First-principles data

Task: estimate the PBE result for RbAgAu6S4 (space group Cm) (using the RbKAu6S4 cell parameters).
Answer: mean NN distance 2.456 angstrom and mean distance between the silver site and the 12 closest atoms 3.377 angstrom

Q: What does r2SCAN+rVV10 give for Rb2MnTe2 (space group Ibam) (at 8 GPa)?
A: The magnetization M is 1.00 μB per atom.

Q: What does r2SCAN give for InBPSb (space group R3m) (6 GPa)?
A: The lowest zone-center optical phonon frequency (negative if imaginary) is 63.04 1/cm.

Task: estimate the SCAN result for HfSiO4 (space group Cmmm).
Answer: ΔH_f -3.25 eV atom⁻¹
Measurements on HfSiO4 (I41/amd) find a formation enthalpy of -2050 kJ/mol (powder, 298 K, drop solution calorimetry).

Task: estimate the PET-OMat-S (machine-learned potential) result for Ta3MoC4 (space group Pm-3m).
Answer: lowest zone-center optical phonon frequency (negative if imaginary) 65.38 1/cm

Q: What does PET-OMat-S (machine-learned potential) give for Zr2NP (space group R-3m)?
A: The lowest zone-center optical phonon frequency (negative if imaginary) is 147.6 1/cm.

Task: estimate the PBEsol result for Zr2GeSiO8 (space group Cmm2).
Answer: calculated lowest direct band-gap energy E_dir 2.533 eV

Task: estimate the r2SCAN result for NbMoC2 (space group Pmm2) (+0.5% biaxial strain parallel to (001)).
Answer: mean atomic volume 11.0 Å³ per atom

Task: estimate the PBEsol result for Cd2SeTe (space group P3m1).
Answer: ΔH_f -0.46 eV atom⁻¹

Task: estimate the SevenNet-0+D3(BJ) (machine-learned potential) result for HgZn2O3 (space group R3).
Answer: Voigt–Reuss–Hill shear modulus 24.61 GPa, aggregate Young's modulus Y (VRH) 68.66 GPa, elastic constant C11 134.1 GPa, elastic constant C12 89.38 GPa, elastic constant C13 88.42 GPa and elastic constant C33 191.0 GPa

Task: estimate the revPBE result for TaHfSi2 (space group Pmmn) (using the ZrHfSi2 cell parameters).
Answer: calculated bandgap energy 0.00 eV

Q: What does PBEsol give for Ga5Al3N8 (space group Cm) (+1.5% uniaxial strain along [001], other dimensions held)?
A: The directionally averaged hole effective mass (harmonic mean) is 0.534 mₑ, the strain energy is 2.612 meV/atom and the stress along the uniaxial loading direction (positive for tension) is 5.214 GPa.

Q: What does HSE06@PBE give for Na3F2Cl (space group C2/c)?
A: The calculated bandgap energy is 6.44 eV.

Task: estimate the rev-vdW-DF2 result for a freestanding sheet of SnGeSe2 (remark: doubtful: the k-points may have missed a band edge, or a crossing of bands).
Answer: valence band maximum below the vacuum level 4.96 eV

Task: estimate the PBEsol result for YAlN2 (space group P4/mmm).
Answer: bulk modulus B_0 186 GPa

Task: estimate the PBE result for SnZn3Te4 (space group P4/mmm) (1 GPa).
Answer: DOS within ~0.2 eV of E_F 0.316 states/eV per atom

Task: estimate the PBEsol result for Li6SbBi (space group R-3m) (+1% biaxial strain parallel to (0001)) (remark: doubtful).
Answer: static dielectric constant 24.0

Task: estimate the SevenNet-0 (machine-learned potential) result for GeSb2S4 (space group I-4m2).
Answer: mean atomic volume 24.0 Å³ per atom

Q: What does LDA give for stishovite (SiO2) (space group P42/mnm)?
A: The directionally averaged hole effective mass (harmonic mean) is 1.225 mₑ.

Q: What does PBEsol give for FeCo3 (space group Cmmm) (uniaxial strain ∥ [001]: +2.25%)?
A: The magnetization M is 1.83 μB per atom.

Q: What does PBE give for MgSnO2 (space group R3m)?
A: The crystallographic density D_x is 4.779 g/cm^3, the mean NN distance is 2.105 angstrom, the unit cell dimension a is 3.322 angstrom, the c-axis lattice parameter is 38.18 angstrom and the mean distance between the tin site and the 4 closest atoms is 2.344 angstrom.

Q: What does r2SCAN give for InGaN2 (space group P3m1)?
A: The effective mass of electrons is 0.08 mₑ.

Task: estimate the PET-OMat-S (machine-learned potential) result for NbMo3N4 (space group P2/m) (uniaxial strain ∥ [001]: -1.5%).
Answer: mean atomic volume 10.2 Å³ per atom

Task: estimate the revTPSS result for MgSn3O4 (space group Amm2) (remark: doubtful: it includes the strain energy of another functional's geometry).
Answer: ΔH_f -1.58 eV atom⁻¹

Task: estimate the GFN1-xTB (tight binding) result for Pb3ZnTe4 (space group R-3m).
Answer: elastic constant C44 33.95 GPa

Q: What does SCAN give for Ba2TiSnO6 (space group P4/mmm)?
A: The mean atomic volume is 13.4 Å³ per atom.

Task: estimate the PBEsol result for GdScO3 (space group P3m1) (using the LaScO3 cell parameters).
Answer: mean NN distance 2.181 angstrom and mean distance between the gadolinium site and the 7 closest atoms 2.406 angstrom

Task: estimate the PBEsol result for TiRu3O8 (space group P2/m) (-3% biaxial strain in (001), no Poisson relaxation).
Answer: mean NN distance 1.903 angstrom, smallest first-neighbour distance of oxygen 1.882 angstrom and longest O bond length in the first coordination shell 1.935 angstrom

Q: What does MS2 give for In3PAsSb (space group P3m1) (remark: doubtful: it includes the strain energy of another functional's geometry)?
A: The ΔH_f is -0.14 eV atom⁻¹.

Q: What does SevenNet-l3i5 (machine-learned potential) give for Li2TaNbO6 (space group C2) (uniaxial strain ∥ [001]: +0.5%)?
A: The strain energy is 0.079 meV/atom and the stress along the uniaxial loading direction (positive for tension) is 0.416 GPa.

Task: estimate the MACE-MPA-0 (machine-learned potential) result for B1 CdTe (-1.5% biaxial strain parallel to (001)).
Answer: mean atomic volume 28.5 Å³ per atom
As measured, unstrained CdTe (F-43m) has a volume of 34.01 Å³/atom (diffraction).

Task: estimate the LDA result for rhombohedral LaAlO3 (space group R-3c).
Answer: lowest zone-center optical phonon frequency (negative if imaginary) 27.15 1/cm, relative permittivity ε_r (electronic contribution, averaged over directions) 4.741, n_avg (long-wavelength limit, mean over directions) 2.177 and Δn (n_e − n_o) -0.015
In the lab, LaAlO3 (R-3c) shows an electronic permittivity of 4.51 (perovskite, single crystal, FTIR reflectivity with factorized TO-LO fit) and a refractive index of 2 (at 1240 nm, spectroscopic ellipsometry).